First-principles data

Calculations on the (010) surface of CaTiF6 (space group C2/m) (11.6 Å film) with HSE06 yield an E_surf of 0.52 J/m^2.

Calculations on Cs2GeSe4 (space group No. 2) with HSE06 yield a theoretical maximum gap around the Fermi energy of 2.636 eV and a theoretical energy gap between occupied and unoccupied states of 2.636 eV.

Calculations on the point defect V_Al⁰ in Ru3NiAl4 (space group No. 139) (32-atom simulation cell) with HSE06 yield an average DOS within approximately ±0.4 eV of the Fermi level of 0.409 states/eV per atom.

With MS-B86bl, we obtain for a (101) slab of Sr4SnP (space group No. 123) (t_film = 4.4 Å) an average DOS within approximately ±0.2 eV of the Fermi level of 0.648 states/eV per atom.

Calculations on NbMoGe4 (space group No. 12) with r2SCAN yield an a of 9.001 Å, a cell parameter along the b axis of 3.347 Å and a c lattice constant of 6.712 Å.

Calculations on Fe5Rh3 (space group No. 229) with LDA yield a bulk modulus K of 226 GPa.

With EAM (force field), we obtain for Pt2Cu (space group No. 141) a cell volume per atom of 14.5 Å3/atom.

Calculations on the point defect W_Ti in ZrTi2Mo (space group No. 123) (1 of 16 replaced) with r2SCAN yield an average DOS within approximately ±0.4 eV of the Fermi level of 1.292 states/eV per atom.

Calculations on a sheet of PbMn2Br6 with LDA yield an ionization potential (IP) of 6.57 eV.

With PBEsol, we obtain for a (100) slab of Ag2Al (space group No. 15) (t_film = 7.1 Å) an E_surf of 1.23 J/m^2.

Calculations on Cd substituting for In in Ag2InAlTe4 (space group I-4) (1 in 5) with r2SCAN yield a theoretical maximum gap around the Fermi energy of 1.101 eV and a theoretical energy gap between occupied and unoccupied states of 0.000 eV.

With PBEsol, we obtain for the point defect V_Ge⁰ (site 3 of 3) in Ca2Cu3ZnGe4 (space group No. 115) (30-atom simulation cell) an average DOS within approximately ±0.4 eV of the Fermi level of 0.388 states/eV per atom.

Calculations on the point defect Re_Zn in cubic ZnO2 (1 of 8 replaced) with r2SCAN yield a M_tot per cell of 6.999 μB and a largest on-site spin moment of 0.690 μB.

With r2SCAN+rVV10, we obtain for a (10-10) slab of AgMnSe2 (space group No. 164) (t_film = 6.5 Å) a total magnetic moment per atom of 1.00 μ_B/atom.

With rev-vdW-DF2, we obtain for PbO (space group No. 62) a theoretical Eg of 1.68 eV. In experiments on PbO (P4/nmm), the band gap is 1.94 eV (300 K, optical absorption).

With r2SCAN, we obtain for NaBaHfNbO6 (space group F-43m) an a of 8.129 Å.

With PBEsol, we obtain for Sc substituting for Zr (site 1 of 3) in HfZr5N6 (space group P-6m2) (1 in 20) an average DOS within approximately ±0.4 eV of the Fermi level of 0.254 states/eV per atom.

Calculations on the point defect As_O in anticotunnite Li2O (1 of 16 replaced) with vdW-DF-cx yield a M_tot per cell of 1 μB and a largest on-site spin moment of 0.508 μB.

Calculations on a (110) film of HfFeRhAl (thickness of about 9 Å, with substitution of the outermost Al by In) with HSE12 yield a total magnetic moment per atom of 0.26 μ_B/atom.

With LDA, we obtain for YRhNiB2C (space group No. 119) an average DOS within approximately ±0.2 eV of the Fermi level of 0.213 states/eV per atom.

Calculations on a (110) slab of LiTaRuSi (space group No. 216) (t_film = 19.1 Å) with rev-vdW-DF2 yield a work function φ of 3.83 eV.

With HSE06, we obtain for Bi substituting for Te (site 1 of 2) in CsRbAg2ZrTe4 (space group P2) (1 in 16) an a of 6.634 Å, a cell parameter along the b axis of 6.625 Å, a c lattice constant of 8.256 Å, a ⟨dNN⟩ (dopant site, 3-fold coordination) of 2.887 Å and a ΔV/V (per-atom volumes) of 0.178 %.

With BEEF-vdW, we obtain for Ca2MgTl4Al2 (space group No. 12) (remark: doubtful: it includes the strain energy of another functional's geometry) an E_f of -0.04 eV per atom.

Calculations on a (010) slab of Li3OsO4 (space group No. 12) (t_film = 4.3 Å) with N12 (remark: not the ground state) yield a work function φ of 4.29 eV.